DFT results

## CsCrCl3 in Pm-3m
r²SCAN+U+rVV10 results
largest site-resolved magnetic moment: 3.59 μB
saturation magnetisation μ_0M_s: 0.37 T
unsigned degree of spin polarisation at E_F: 100 %
magnetic energy difference ΔE = E_other − E_FM (lowest-energy other order): 47 meV per magnetic atom
experimental value: CsCrCl3 (phase not stated): ordered moment 3.2 μB (for Cr, neutron diffraction)

## Fe2BO4 in Fd-3m
r²SCAN+U results
largest site-resolved magnetic moment: 3.77 μB
saturation magnetisation μ_0M_s: 1.74 T
unsigned degree of spin polarisation at E_F: 100 %
magnetic energy difference ΔE = E_other − E_FM (lowest-energy other order): 31 meV per magnetic atom

## hexagonal Gd-Ni-Al compound GdNiAl in P-62m, No. 189
r2SCAN results
largest site-resolved magnetic moment: 7.11 μB
saturation magnetisation μ_0M_s: 1.56 T
unsigned degree of spin polarisation at E_F: 5 %
magnetic energy difference ΔE = E_other − E_FM (lowest-energy other order): 0.0 meV per magnetic atom

## tetragonal Gd-Ag-Cd compound GdAg2Cd4 in I4/mmm, No. 139
r2SCAN results
largest site-resolved magnetic moment: 7.22 μB
saturation magnetisation μ_0M_s: 0.00 T
unsigned degree of spin polarisation at E_F: 0.0 %
magnetic energy difference ΔE = E_other − E_FM (lowest-energy other order): -10 meV per magnetic atom

## Li3MnRhO5 in C2/m
r2SCAN results
largest site-resolved magnetic moment: 2.53 μB
saturation magnetisation μ_0M_s: 0.00 T
magnetic energy difference ΔE = E_other − E_FM (lowest-energy other order): 0.0 meV per magnetic atom

## orthorhombic strontium manganese oxide (SrMn3O4) in Pmn21, No. 31
r²SCAN+U results
largest site-resolved magnetic moment: 4.00 μB
saturation magnetisation μ_0M_s: 0.49 T
magnetic energy difference ΔE = E_other − E_FM (lowest-energy other order): -95 meV per magnetic atom

## monoclinic sodium vanadium oxide (NaV2O4) in P21/m, No. 11
r2SCAN results
largest site-resolved magnetic moment: 1.18 μB
saturation magnetisation μ_0M_s: 0.42 T
magnetic energy difference ΔE = E_other − E_FM (lowest-energy other order): 4 meV per magnetic atom

## orthorhombic Gd-Au compound GdAu2 in Cmcm, No. 63
r2SCAN results
largest site-resolved magnetic moment: 7.09 μB
saturation magnetisation μ_0M_s: 1.32 T
unsigned degree of spin polarisation at E_F: 1 %
magnetic energy difference ΔE = E_other − E_FM (lowest-energy other order): 8.2 meV per magnetic atom

## EuMn2P2 in P-3m1
r2SCAN results
largest site-resolved magnetic moment: 6.69 μB
saturation magnetisation μ_0M_s: 0.00 T
unsigned degree of spin polarisation at E_F: 0.0 %

## Mg2MnO3 in P-3m1
r²SCAN+U results
largest site-resolved magnetic moment: 4.22 μB
saturation magnetisation μ_0M_s: 0.00 T
magnetic energy difference ΔE = E_other − E_FM (lowest-energy other order): -72 meV per magnetic atom

## hexagonal Mn3Na4Si2O9 in P-62m, No. 189
r²SCAN+U results
largest site-resolved magnetic moment: 3.96 μB
saturation magnetisation μ_0M_s: 0.00 T
magnetic energy difference ΔE = E_other − E_FM (lowest-energy other order): -105 meV per magnetic atom

## tetragonal chromium niobium technetium oxide (CrNbTcO6) in P42nm, No. 102
r²SCAN+U results
largest site-resolved magnetic moment: 2.40 μB
saturation magnetisation μ_0M_s: 0.00 T
magnetic energy difference ΔE = E_other − E_FM (lowest-energy other order): -27 meV per magnetic atom

## tetragonal cesium nickel fluoride (Cs2NiF4) in I4/mmm, No. 139
r2SCAN results
largest site-resolved magnetic moment: 1.69 μB
saturation magnetisation μ_0M_s: 0.00 T
magnetic energy difference ΔE = E_other − E_FM (lowest-energy other order): -60.1 meV per magnetic atom

## K2FeIO6 in Fm-3m
r2SCAN results
largest site-resolved magnetic moment: 3.86 μB
saturation magnetisation μ_0M_s: 0.00 T
magnetic energy difference ΔE = E_other − E_FM (lowest-energy other order): -97 meV per magnetic atom

## tetragonal cesium nickel fluoride (Cs2NiF5) in P4/mmm, No. 123
r²SCAN+U results
largest site-resolved magnetic moment: 0.91 μB
saturation magnetisation μ_0M_s: 0.00 T
magnetic energy difference ΔE = E_other − E_FM (lowest-energy other order): -65 meV per magnetic atom

## monoclinic lithium iron chromium oxide (Li2FeCrO4) in C2/m, No. 12
r²SCAN+U results
largest site-resolved magnetic moment: 3.98 μB
saturation magnetisation μ_0M_s: 0.33 T
magnetic energy difference ΔE = E_other − E_FM (lowest-energy other order): -45 meV per magnetic atom

## hexagonal chromium vanadium selenide (Cr2VSe3) in P63/mcm, No. 193
r2SCAN results
largest site-resolved magnetic moment: 3.58 μB
saturation magnetisation μ_0M_s: 0.00 T
unsigned degree of spin polarisation at E_F: 0.0 %
magnetic energy difference ΔE = E_other − E_FM (lowest-energy other order): -73 meV per magnetic atom

## rhombohedral yttrium iron oxide (YFeO3) in R3c, No. 161
r2SCAN results
largest site-resolved magnetic moment: 3.76 μB
saturation magnetisation μ_0M_s: 0.00 T
magnetic energy difference ΔE = E_other − E_FM (lowest-energy other order): -278.9 meV per magnetic atom
experimental value: YFeO3 (orthoferrite, Pnma): saturation magnetisation 0.0105 T (single crystal)

## orthorhombic cadmium rhodium fluoride (CdRhF7) in Cmcm, No. 63
r2SCAN results
largest site-resolved magnetic moment: 0.96 μB
saturation magnetisation μ_0M_s: 0.00 T
magnetic energy difference ΔE = E_other − E_FM (lowest-energy other order): -7 meV per magnetic atom

## tetragonal Ti2K2Sb2O in I4/mmm, No. 139
r2SCAN results
largest site-resolved magnetic moment: 0.59 μB
saturation magnetisation μ_0M_s: 0.00 T
unsigned degree of spin polarisation at E_F: 0.0 %
magnetic energy difference ΔE = E_other − E_FM (lowest-energy other order): -18 meV per magnetic atom

## Mn4Fe4N in I4/mmm
r2SCAN results
largest site-resolved magnetic moment: 3.08 μB
saturation magnetisation μ_0M_s: 0.00 T
unsigned degree of spin polarisation at E_F: 0.0 %
magnetic energy difference ΔE = E_other − E_FM (lowest-energy other order): -5 meV per magnetic atom

## triclinic VLi2TeO6 in P1, No. 1
r²SCAN+U results
largest site-resolved magnetic moment: 0.76 μB
saturation magnetisation μ_0M_s: 0.00 T
magnetic energy difference ΔE = E_other − E_FM (lowest-energy other order): -2 meV per magnetic atom

## orthorhombic lithium nickel bromide (Li2NiBr4) in Cmmm, No. 65
r2SCAN results
largest site-resolved magnetic moment: 1.56 μB
saturation magnetisation μ_0M_s: 0.00 T
magnetic energy difference ΔE = E_other − E_FM (lowest-energy other order): -5 meV per magnetic atom

## trigonal Ca-Mn-Bi compound CaMn2Bi2 in P-3m1, No. 164
r²SCAN+rVV10 results
largest site-resolved magnetic moment: 4.31 μB
saturation magnetisation μ_0M_s: 0.00 T
magnetic energy difference ΔE = E_other − E_FM (lowest-energy other order): -216 meV per magnetic atom
experimental value: ordered moment 3.85 μB (trigonal CaAl2Si2-type, for Mn, neutron diffraction)

## monoclinic radium silver iron sulfide (Ra2AgFeS4) in P21/m, No. 11
r²SCAN+rVV10 results
largest site-resolved magnetic moment: 3.52 μB
saturation magnetisation μ_0M_s: 0.00 T
magnetic energy difference ΔE = E_other − E_FM (lowest-energy other order): -64 meV per magnetic atom

## tetragonal UCs2OCl4 in P4/mmm, No. 123
r2SCAN results
largest site-resolved magnetic moment: 1.60 μB
saturation magnetisation μ_0M_s: 0.00 T

## tetragonal vanadium selenide (VSe) in P4/nmm, No. 129
r²SCAN+rVV10 results
largest site-resolved magnetic moment: 1.40 μB
saturation magnetisation μ_0M_s: 0.00 T
unsigned degree of spin polarisation at E_F: 0.0 %
magnetic energy difference ΔE = E_other − E_FM (lowest-energy other order): -93.5 meV per magnetic atom

## orthorhombic cadmium manganese telluride (Cd3MnTe4) in Pmn21, No. 31
HSE06 results
largest site-resolved magnetic moment: 4.52 μB
saturation magnetisation μ_0M_s: 0.00 T

## Sr4Mn2Fe2O9 in I4mm
r2SCAN results
largest site-resolved magnetic moment: 3.52 μB
saturation magnetisation μ_0M_s: 0.31 T
unsigned degree of spin polarisation at E_F: 98 %
magnetic energy difference ΔE = E_other − E_FM (lowest-energy other order): -80 meV per magnetic atom

## tetragonal Mn-Ga compound Mn2Ga3 in I4/mmm, No. 139
r2SCAN results
largest site-resolved magnetic moment: 3.29 μB
saturation magnetisation μ_0M_s: 0.00 T
unsigned degree of spin polarisation at E_F: 0.0 %
magnetic energy difference ΔE = E_other − E_FM (lowest-energy other order): -35.4 meV per magnetic atom

## tetragonal gadolinium tantalum germanide (GdTaGe) in P4/nmm, No. 129
r2SCAN results
largest site-resolved magnetic moment: 7.28 μB
saturation magnetisation μ_0M_s: 1.40 T
unsigned degree of spin polarisation at E_F: 38 %
magnetic energy difference ΔE = E_other − E_FM (lowest-energy other order): 14 meV per magnetic atom

## cubic cobalt oxide (CoO2) in Pa-3, No. 205
r2SCAN results
largest site-resolved magnetic moment: 0.34 μB
saturation magnetisation μ_0M_s: 0.49 T
unsigned degree of spin polarisation at E_F: 89 %
magnetic energy difference ΔE = E_other − E_FM (lowest-energy other order): 15 meV per magnetic atom